formula & symmetry & case & experiment & functional & result \\
\hline
cristobalite-like boron phosphate & - & - & a = 4.341, c = 6.637 Å (tetragonal, ordered low-cristobalite superstructure, powder X-ray diffraction), density = 2.81 g/cm³ & DFT (r2SCAN) & lattice constant a 4.354 Å; lattice constant c 6.661 Å; density 2.782 g/cm³; mean distance to the nearest neighbour 1.474 Å \\
Ba3SnTi2O9 & P4/mmm & +0.8% uniaxial strain along [001] & - & DFT-PBE & lattice constant a 4.083 Å; lattice constant c 12.32 Å; density 6.226 g/cm³; mean distance to the nearest neighbour 2.190 Å; shortest distance from Sn to its first shell of neighbours 2.042 Å; longest distance from Sn to its first shell of neighbours 2.159 Å \\
orthorhombic Zr$_{3}$Ta$_{3}$Ga$_{4}$ & Amm2, orthorhombic & (001) biaxial strain, ε = -0.8% & - & DFT-PBE & lattice constant a 3.513 Å; lattice constant b 10.03 Å; lattice constant c 10.25 Å; density 10.08 g/cm³; mean distance to the nearest neighbour 2.638 Å; shortest distance from Ga to its first shell of neighbours 2.496 Å \\
trigonal ScGe$_{2}$SbSe$_{5}$ & P3m1, trigonal & (0001) biaxial strain, ε = -2.25% & - & rev-vdW-DF2 & lattice constant a 3.871 Å; lattice constant c 16.25 Å; density 5.563 g/cm³; mean distance to the nearest neighbour 2.721 Å; shortest distance from Sb to its first shell of neighbours 2.752 Å; longest distance from Sb to its first shell of neighbours 3.056 Å \\
tetragonal ZnPbBi$_{2}$ & P4/mmm, tetragonal & - & - & DFT-PBEsol & lattice constant a 3.898 Å; lattice constant c 7.047 Å; density 10.71 g/cm³; mean distance to the nearest neighbour 3.195 Å \\
orthorhombic YInGa$_{2}$N$_{4}$ & Pmmm, orthorhombic & P = 15 GPa & - & DFT-PBEsol & lattice constant a 3.157 Å; lattice constant b 4.478 Å; lattice constant c 6.205 Å; density 7.558 g/cm³; mean distance to the nearest neighbour 2.203 Å; shortest distance from Y to its first shell of neighbours 2.239 Å \\
cubic perovskite calcium zirconium oxide & - & P = 4.5 GPa & CaZrO3 (Pm-3m) at ambient pressure: a = 4.02 Å (diffraction); CaZrO3 (perovskite type, Pnma) at ambient pressure: density = 4.621 g/cm³ (X-ray cell volume) & DFT-PBEsol & lattice constant a 4.060 Å; density 4.447 g/cm³; mean distance to the nearest neighbour 2.198 Å; shortest distance from Ca to its first shell of neighbours 2.871 Å; longest distance from Ca to its first shell of neighbours 2.871 Å; change in volume -2.522 % \\
beta-germanium(IV) nitride & P6$_{3}$/m, hexagonal & - & a = 8.038, c = 3.074 Å (β); Ge3N4 (rhombohedral, R-3): density = 5.25 g/cm³ (pycnometry) & DFT-PBE & lattice constant a 8.122 Å; lattice constant c 3.111 Å; density 5.118 g/cm³; mean distance to the nearest neighbour 1.852 Å \\
cubic PbSiO$_{3}$ (lead metasilicate) & Pm$\bar{3}$m, cubic & (111) biaxial strain, ε = +0.8% & unstrained PbSiO3 (monoclinic, P2/c): density = 6.49 g/cm³ (293 K) & DFT-PBE & lattice constant a 3.764 Å; density 8.820 g/cm³; mean distance to the nearest neighbour 2.036 Å; shortest distance from Pb to its first shell of neighbours 2.653 Å; longest distance from Pb to its first shell of neighbours 2.671 Å; strain normal to the (111) plane -0.231 % \\
trigonal InGaAlP$_{3}$ & P3m1, trigonal & (0001) biaxial strain, ε = +2% & - & DFT-PBEsol & lattice constant a 4.035 Å; lattice constant c 9.601 Å; density 3.735 g/cm³; mean distance to the nearest neighbour 2.395 Å; shortest distance from P to its first shell of neighbours 2.349 Å; longest distance from P to its first shell of neighbours 2.550 Å \\
hexagonal MoVS$_{2}$Se$_{2}$ & P$\bar{6}$m2, hexagonal & (0001) biaxial strain, ε = -1.2% & - & PBE+D3(BJ) & lattice constant a 3.168 Å; lattice constant c 12.32 Å; density 5.723 g/cm³; mean distance to the nearest neighbour 2.428 Å; shortest distance from V to its first shell of neighbours 2.452 Å; longest distance from V to its first shell of neighbours 2.452 Å \\
δ3-molybdenum mononitride & - & - & a = 5.725, c = 5.608 Å (hexagonal, superstructure cell with doubled axes); MoN (hexagonal): density = 9.2 g/cm³ (298 K) & DFT-PBE & lattice constant a 5.745 Å; lattice constant c 5.672 Å; density 9.009 g/cm³; mean distance to the nearest neighbour 2.150 Å; shortest distance from Mo to its first shell of neighbours 2.136 Å; longest distance from Mo to its first shell of neighbours 2.228 Å \\